Relaxed structures from a DFT study of ZnO (P63mc) with S on 1.39% of the O sites (5.9×10²⁰ cm⁻³); periodic array of neutral dopants, at the undoped r2SCAN lattice

They can include metastable forms, forms that only their symmetry keeps from distorting, and reference structures, such as a clean host or a free molecule. Many lattices were held, and may come from another functional.

A doped cell (71 O, 1 S and 72 Zn atoms), relaxed in r2SCAN on the undoped crystal's lattice:
144
Lattice="-9.7064 -5.604 0 -9.7064 5.604 0 0 0 -15.6349" pbc="T T T"
Zn -12.965 -3.715 -15.6
Zn -9.683 -3.715 -15.6
Zn -17.766 -0.924 -15.6
Zn -14.56 -0.934 -15.62
Zn -8.089 -0.934 -15.62
Zn -4.883 -0.924 -15.6
Zn -12.948 1.838 -15.6
Zn -9.7 1.838 -15.6
O -6.471 -3.736 -13.66
O -11.324 -0.934 -13.66
O -1.618 -0.934 -13.682
O -6.471 1.868 -13.66
O -12.95 -3.728 -13.63
O -9.699 -3.728 -13.63
O -17.784 -0.931 -13.63
O -14.56 -0.934 -13.649
O -8.089 -0.934 -13.649
O -4.864 -0.931 -13.63
O -12.945 1.857 -13.63
O -9.703 1.857 -13.63
Zn -8.082 -4.666 -13.02
Zn -12.939 -1.857 -13.018
Zn -9.71 -1.857 -13.018
Zn -6.479 -1.876 -13.018
Zn -3.23 -1.865 -13.045
Zn -14.571 0.931 -13.018
Zn -11.324 0.926 -13.02
Zn -8.077 0.931 -13.018
Zn -4.86 0.938 -13.02
Zn -1.618 0.928 -13.045
Zn -9.712 3.739 -13.045
Zn -6.463 3.728 -13.018
O -11.324 -4.668 -11.061
O -8.083 -4.667 -11.051
O -3.237 -1.869 -11.061
O -11.324 0.928 -11.051
O -4.859 0.937 -11.051
O -9.705 3.735 -11.061
O -12.94 -1.856 -11.047
O -9.709 -1.856 -11.047
O -6.48 -1.876 -11.047
O -14.571 0.93 -11.047
O -8.078 0.93 -11.047
O -6.462 3.728 -11.047
Zn -12.947 -3.73 -10.447
Zn -9.702 -3.73 -10.447
Zn -6.473 -3.737 -10.408
Zn -17.787 -0.933 -10.447
Zn -14.56 -0.934 -10.412
Zn -11.324 -0.932 -10.408
Zn -8.089 -0.934 -10.412
Zn -4.861 -0.933 -10.447
Zn -1.618 -0.934 -10.445
Zn -12.945 1.861 -10.447
Zn -9.703 1.861 -10.447
Zn -6.469 1.867 -10.408
O -9.688 -3.724 -8.474
O -17.776 -0.924 -8.474
O -4.872 -0.924 -8.474
O -1.618 -0.934 -8.461
O -12.943 1.846 -8.474
O -9.706 1.846 -8.474
O -3.254 1.88 -8.474
O -6.471 -3.736 -8.436
O -14.56 -0.934 -8.44
O -11.324 -0.933 -8.436
O -8.089 -0.934 -8.44
O -6.47 1.868 -8.436
Zn -11.324 -4.639 -7.903
Zn -3.262 -1.883 -7.903
Zn -9.68 3.721 -7.903
Zn -8.093 -4.672 -7.815
Zn -12.942 -1.868 -7.816
Zn -9.706 -1.868 -7.816
Zn -6.472 -1.868 -7.816
Zn -14.56 0.933 -7.816
Zn -11.324 0.938 -7.815
Zn -8.089 0.933 -7.816
Zn -4.849 0.932 -7.815
Zn -6.47 3.736 -7.816
O -11.324 -4.623 -5.934
O -3.277 -1.892 -5.934
O -9.665 3.712 -5.934
O -8.106 -4.68 -5.836
O -12.937 -1.861 -5.842
O -9.712 -1.861 -5.842
O -6.474 -1.876 -5.842
O -14.568 0.935 -5.842
O -8.08 0.935 -5.842
O -4.836 0.924 -5.836
O -11.324 0.953 -5.836
O -6.468 3.728 -5.842
Zn -1.618 -0.934 -5.504
Zn -12.926 -3.734 -5.214
Zn -9.722 -3.734 -5.214
Zn -6.484 -3.744 -5.216
Zn -14.56 -0.934 -5.229
Zn -11.324 -0.918 -5.216
Zn -8.089 -0.934 -5.229
Zn -4.847 -0.949 -5.214
Zn -12.952 1.881 -5.214
Zn -9.697 1.881 -5.214
Zn -6.457 1.86 -5.216
Zn -8.095 4.655 -5.214
O -14.56 -0.934 -3.254
O -8.089 -0.934 -3.254
S -1.618 -0.934 -3.251
O -6.499 -3.752 -3.235
O -12.97 -3.659 -3.234
O -9.679 -3.659 -3.234
O -17.715 -0.948 -3.234
O -11.324 -0.902 -3.235
O -4.934 -0.948 -3.234
O -12.995 1.805 -3.234
O -9.654 1.805 -3.234
O -6.443 1.852 -3.235
Zn -8.121 -4.689 -2.61
Zn -16.12 -1.899 -2.6
Zn -6.528 -1.899 -2.6
Zn -12.943 -1.803 -2.6
Zn -9.705 -1.803 -2.6
Zn -14.615 0.9 -2.6
Zn -8.033 0.9 -2.6
Zn -4.821 0.915 -2.61
Zn -11.324 0.971 -2.61
Zn -11.324 -4.428 -2.509
Zn -3.445 -1.989 -2.509
Zn -9.496 3.615 -2.509
O -8.096 -4.674 -0.625
O -11.324 -4.622 -0.552
O -16.167 -1.873 -0.621
O -12.943 -1.857 -0.621
O -9.705 -1.857 -0.621
O -6.481 -1.873 -0.621
O -3.277 -1.892 -0.552
O -14.569 0.927 -0.621
O -11.324 0.942 -0.625
O -8.08 0.927 -0.621
O -4.846 0.93 -0.625
O -9.665 3.712 -0.552
Zn -6.477 -3.739 0
Zn -11.324 -0.927 0
Zn -1.618 -0.934 -0.047
Zn -6.465 1.865 0
